- Hf₂InN in #160: PET-OMAD-S (machine-learned potential) enthalpy of formation -1.13 eV per atom
- CrGa in #221, uniaxial strain ε = -1.6% along [111]: PBEsol atomic volume 13.6 A^3/atom [lab value: unstrained CrGa (R-3m): volume = 13.78 Å³/atom (diffraction)]